1. Cs4PbF6 (space group R-3c, no. 167): GGA-PBEsol volume 24.4 Å^3/atom
2. BiTiSbO6 (space group P-31c, no. 163): r²SCAN volume 13.1 Å^3/atom
3. Li2Co3O6 (space group C2/m, no. 12): r2SCAN+U volume 8.8 Å^3/atom
4. CsAgIBr (space group Cmcm, no. 63): r2SCAN+rVV10 volume 36.4 Å^3/atom
5. K2Sr2Pd (space group P-3m1, no. 164): r2SCAN+rVV10 volume 51.0 Å^3/atom
6. Sr2H2(BH4)I (space group R3m, no. 160): r²SCAN volume 16.9 Å^3/atom
7. γ-lithium metaborate: r²SCAN volume 7.1 Å^3/atom [lab value: LiBO2 (P21/c): volume = 9.26 Å³/atom (diffraction)]
8. cubic zirconium pyrovanadate (space group Pa-3, no. 205): HSE volume 17.5 Å^3/atom
9. LaAlGe (space group I41md): r²SCAN volume 23.6 Å^3/atom [lab value: volume = 23.23 Å³/atom (diffraction)]
10. Ni2Pd2Be3Al (space group P4/mmm, no. 123): r²SCAN volume 10.7 Å^3/atom
11. Sn2GeS4 (space group Cc, no. 9): r²SCAN volume 28.7 Å^3/atom
12. WAl2 (space group I4/mmm): r²SCAN volume 15.2 Å^3/atom
13. Cd4Tl3 (space group R-3m): r²SCAN volume 26.2 Å^3/atom
14. Cs2Na2ZrTe4 (space group C222): r2SCAN+rVV10 volume 42.6 Å^3/atom
15. Li3Be2I7 (space group C2, no. 5): r2SCAN+rVV10 volume 32.1 Å^3/atom
16. LiY2AgO4 (space group C2, no. 5): r²SCAN volume 13.8 Å^3/atom
17. Zr3MoC4 (space group C2/m, no. 12): r²SCAN volume 12.2 Å^3/atom
18. Ta2Sn (space group Pnma): r²SCAN volume 18.9 Å^3/atom
19. NaVO2(OH)2 (space group Pc): r²SCAN volume 10.1 Å^3/atom
20. AgMoO2(AsO4) (space group Pca21, no. 29): r2SCANh volume 14.0 Å^3/atom
21. ScRhTe (space group F-43m): r2SCAN+rVV10 volume 20.4 Å^3/atom
22. Ta2O4IBr (space group Amm2, no. 38): r2SCAN+rVV10 volume 18.1 Å^3/atom
23. 3R-tantalum carbosulfide: r2SCAN+rVV10 volume 15.8 Å^3/atom
24. trilithium phosphide (space group Fm-3m, no. 225): r²SCAN volume 13.0 Å^3/atom [lab value: Li3P (P63/mmc): volume = 14.63 Å³/atom (167 K, diffraction)]